DFT results

1. monoclinic C3Mo2Pu2 (C2/m): DFT (r2SCAN) net magnetic moment 0.00 μB/atom
2. V6CrGe (Pm-3): DFT (r2SCAN) density 6.77 g/cm³, energy above competing phases 19 meV/atom, cohesive energy 4.59 eV/atom, states at Fermi level 0.50 per eV per atom
3. cubic Ba2LuO6Sb (Fm-3m): DFT (r2SCAN) shear modulus 94 GPa, Young's modulus 234 GPa
4. TaW (Cmmm), (110) surface: r2SCAN+rVV10 work function 4.53 eV
5. orthorhombic CPV3 (Cmcm): DFT (r2SCAN) volume 11.2 Å³/atom
6. K2BeF4 (Pnma): DFT (r2SCAN) density 2.70 g/cm³, energy above competing phases -32 meV/atom, cohesive energy 4.61 eV/atom
7. ThNiSn (F-43m): perturbation theory (r2SCAN) electronic permittivity, as AMSET was given it 25.7
8. rhombohedral Pd2Sr2Zn15 (R-3m): DFT (r2SCAN) formation energy -0.29 eV/atom
9. orthorhombic Co2InTb2 (Cmmm): r2SCAN+DMFT at 600 K with a fixed double counting, paramagnetic, from the conductivity under 0.5 eV plasma energy of the conductivity under 0.5 eV by DMFT 4.17 eV
10. orthorhombic cobalt monoboride (Pnma), wavelength: 633, thickness: 10: DFT-PBEsol reflectance at 633 nm 63 %, plasmonic quality −ε1/ε2 at 633 nm 0.22, lightness L* 81, redness a* 0.00, yellowness b* 10, chroma C* 10
11. La3HgO2 (Immm): DFT (r2SCAN) formation energy -2.25 eV/atom
12. ε-FeSi (P213): DFT (r2SCAN) shear modulus 134 GPa, Young's modulus 328 GPa; vs measured: shear modulus 116.5 GPa (ultrasonic interferometry with synchrotron X-rays), Young's modulus 312 GPa (polycrystal, 273 K, flexural resonance)
13. tetragonal ordered In0.5Ga0.5Bi (I-42d): r2SCAN+rVV10 formation energy -0.01 eV/atom
14. Sc2MgZn3 (P4/mmm), (103) surface: DFT (r2SCAN) work function 3.93 eV
15. monoclinic CdO4Ru (P2/c): DFT (r2SCAN) formation energy -1.04 eV/atom
16. orthorhombic zinc orthovanadate (Cmce): DFT (r2SCAN) net magnetic moment 0.00 μB/atom
17. monoclinic HgSe2Te (C2/m): HSE06+D3 volume 25.9 Å³/atom
18. tetragonal CdOs2Sc2Zr (P4/mmm): DFT (r2SCAN) formation energy -0.53 eV/atom
19. tetragonal Bi4LiTb2 (P-4m2): Meep, on r2SCAN wire-grid extinction ratio at 193 nm 11.9 dB, wire-grid transmittance at 193 nm 27 %
20. cubic Ca3Ni4Si4 (I-43m), (211)-oriented surface, no spin: DFT (r2SCAN) surface energy 1.38 J/m2
21. hexagonal B10Mg4Mn (P6/mmm): DFT (r2SCAN) (remark: the magnetic order is undecided) net magnetic moment 0.00 μB/atom
22. cubic YSGG (Ia-3d): DFT (r2SCAN) shear modulus 82 GPa, Young's modulus 210 GPa; vs measured: Y3Sc2Ga3O12 (garnet, Ia-3d): Young's modulus 218 GPa (single crystal, Nd,Cr-doped laser crystal)
23. monoclinic Mg2Nd5 (C2/c): DFT (r2SCAN) bulk modulus 34 GPa
24. rock-salt vanadium carbide (Fm-3m): DFT (r2SCAN) net magnetic moment 0.00 μB/atom